scheelite hafnium germanate by HSE06 -> computed minimum direct band gap 6.39 eV
BaAl4Se7 (Pc) by revPBE -> computed minimum direct band gap 2.41 eV
kesterite Cu2ZnGeS4 (I-4), on the r2SCAN structure by an optimally tuned hybrid with spin-orbit coupling -> computed minimum direct band gap 2.00 eV; vs experiment: optical gap 1.85 eV (kesterite, powder, 298 K, direct-transition Tauc plot, synthesized with 5% sulfur excess, diffuse reflectance)
RbAuCl4 (C2/c), on the r2SCAN+rVV10 structure by HISS -> computed minimum direct band gap 3.83 eV
NiWO4 (P2/c), on the r2SCAN+U structure by HISS -> computed minimum direct band gap 4.99 eV; vs experiment: NiWO4 (P2/c): smallest direct gap 3.0 eV (nanostructure, UV-Vis-NIR absorbance)
CuP2 (P21/c) by vdW-DF-cx -> computed minimum direct band gap 0.84 eV
EuGa2Se4 (Fddd), on the r2SCAN+rVV10 structure by HSE06 -> computed minimum direct band gap 2.11 eV
lanthanum oxybromide (LaOBr) (P4/nmm), on the r2SCAN structure by DD-r2SCANH with spin-orbit coupling -> computed minimum direct band gap 6.07 eV; vs experiment: optical gap 5.35 eV (powder, diffuse reflectance edge)
T′-phase neodymium cuprate, on the r2SCAN+U structure by LC-ωPBE (remark: 4f levels left out) -> computed minimum direct band gap 7.84 eV
Y2Mo4O15 (P2_1/c) by HSE06 -> computed minimum direct band gap 5.03 eV
TlPbI3 (Cmcm), on the r2SCAN+rVV10 structure by HSE06 with spin-orbit coupling -> computed minimum direct band gap 1.97 eV; vs experiment: band gap 2.3 eV
tetragonal thallium indium ditelluride by vdW-DF-cx -> computed minimum direct band gap 0.47 eV